First-principles data

Within MS2, NbMoRu2 (No. 123) is found to have a volume of 15.1 Å³ per atom.

Within GW (G₀W₀@PBE), CsRbBr2 (P-3m1) is found to have a calculated energy band gap of 6.84 eV.

zinc-blende aluminium arsenide (No. 216) (uniaxial strain ε = +3% along [001]) was studied in PBE+D3(BJ), where its volume equals 23.0 Å³ per atom. Experiment gives unstrained AlAs (F-43m) a volume of 22.67 Å³/atom (diffraction).

SiH (No. 164) (under biaxial strain of -3% in the (0001) plane) was studied in PET-MAD-S 1.6+D3(BJ) (machine-learned potential), where its energy difference ΔE with respect to the unstrained lattice equals 12.49 meV/atom and its mean biaxial stress (tension positive) equals -4.099 GPa.